crystal, symmetry, system, method, remark, result, experimental value
cubic Y4FeGa6Ge6, Im-3m, -, DFT (PBE), -, volume 19 Å3/atom, -
β-LiAl, Fd-3m, -1.5% biaxial strain in the (001) plane, SevenNet-l3i5 (machine-learned potential), -, volume 16 Å3/atom, -
NiTiO3, R3c, "+2% biaxial strain in the (0001) plane, other dimensions held", DFT (PBE), -, net magnetic moment μ 0.0 μ_B/atom, "unstrained NiTiO3 (R-3): saturation moment per atom = 0.446 μB (in a saturating field, 1.5 K, pulsed-field magnetisation)"
α-Bi2SeO5, -, "(100) biaxial strain, ε = -1.5%", r2SCAN+D4, -, electron band mass 0.72 m_0, -
Cs2LiAlH6, Fm-3m, -, DFT (PBEsol), -, single-crystal elastic constant C44 30.55 GPa; VRH Poisson's ratio 0.348, -
PtP2SnSe6, C2, -1% uniaxial strain along [001], rev-vdW-DF2, -, a 6.655 Å; b lattice parameter 11.56 Å; lattice parameter c 6.968 Å; crystal density 5.431 g cm⁻³; average nearest-neighbor distance ⟨d_NN⟩ 2.307 Å; minimum distance from Sn to its nearest neighbors 2.859 Å, -
ZrSiO4, Cmmm, -, HSEsol, -, theoretical band gap 3.1 eV, "ZrSiO4 (body-centred tetragonal, I41/amd): band gap = 6.5 eV (approximate)"
2H-silver gallium oxide, -, "(0001) biaxial strain, ε = -1.2%", PBE+D3, -, electron band mass 0.30 m_0, -
BiSbSeTe2, -, "sheet, +4% biaxial strain in its plane", rVV10, -, theoretical lowest direct band-gap energy E_dir 0.862 eV, -
trigonal Mg3Zn2CdSe6, P31m, -, DFT (PBE), -, electron band mass 0.13 m_0, -
tetragonal SrPbTi2O6, P4/mmm, at the lattice parameters of SrPbSn2O6, DFT (PBE), doubtful, electron band mass 0.69 m_0, -
trigonal WMoS2Se2, P3m1, "ε_[11-20] = +1%, uniaxial", GFN1-xTB (tight binding), -, theoretical band gap 1.0 eV, "WMoS2Se2 (alloy, P63/mmc): optical gap = 1.74 eV (nanostructure, UV-Vis absorbance)"